Simulation summary

| crystal | symmetry | case | experimental value | method | remark | result |
|---|---|---|---|---|---|---|
| LaHg2 | P6/mmm | (0001) in-plane biaxial strain of -3% | - | DFT-PBE | without LO-TO splitting | highest optical phonon frequency at Γ 127 cm⁻¹ |
| NaMgAs | P4/nmm | -0.5% uniaxial strain along [100] | - | mBJ | - | calculated band gap 2.35 eV |
| SrFe2HfO6 | R3 | +1% biaxial strain in the (0001) plane | - | DFT-r2SCAN | - | magnetic moment 0.00 μ_B/atom |
| Cd3NiCr8O16 | Cm | - | - | PBE+U | - | lattice parameter a 10.60 Å; b-axis length 6.188 Å; c 10.59 Å; lattice parameter β (conventional cell) 108.9 degrees |
| Pt2GeSi | Pmn21 | - | - | revTPSS | - | calculated band gap 0.00 eV |
| Bi3SbTe6 | R3m | (0001) in-plane biaxial strain of -0.5% | - | r²SCAN+D3(BJ) | - | strain perpendicular to the (0001) plane 0.568 % |
| B6N5P | R3 | - | - | PET-OMat-S (machine-learned potential) | without LO-TO splitting | highest optical phonon frequency at Γ 1092 cm⁻¹ |
| TaAl5 | P6322 | - | - | WC | doubtful | DOS within ~0.4 eV of E_F 0.470 states/eV per atom |
| HfSiO4 | R-3m | - | - | DFT-PBE | - | calculated smallest direct gap 3.909 eV |
| Mn3Ga | Pm-3n | - | Mn3Ga (I4/mmm): ordered moment = 2 μB (powder, for Mn, neutron diffraction) | revPBE | - | DOS within ~0.2 eV of E_F 1.511 states/eV per atom; spin polarization near E_F 40.75 %; maximum local spin moment 0.855 μ_B |
| VCl3 | - | two-dimensional (2D) nanosheet, both in-plane lattice constants changed by +4.5% | - | DFT-r2SCAN | - | work function φ 6.19 eV |
| ordered W0.5Mo0.5S2 | - | two-dimensional (2D) nanosheet | - | HSE06@PBE | - | calculated smallest direct gap 2.266 eV |
| ordered GeSe0.75Te0.25 | Pm | - | - | SCAN | - | m_e* 0.29 mₑ |
| MgIr2Si | Fm-3m | - | - | vdW-DF-cx | without LO-TO splitting | highest optical phonon frequency at Γ 385 cm⁻¹ |
| Mo2SSe3 | - | sheet, +1.6% biaxial strain in its plane | - | DFT (LDA) | - | m_e* 0.51 mₑ |
| HfSe2 | Pa-3 | - | HfSe2 (1T, P-3m1): smallest direct gap = 2.02 eV (reflectivity) | PBE+D3(BJ) | doubtful: the gap is so narrow that the bands may be crossed or inverted | calculated smallest direct gap 0.169 eV |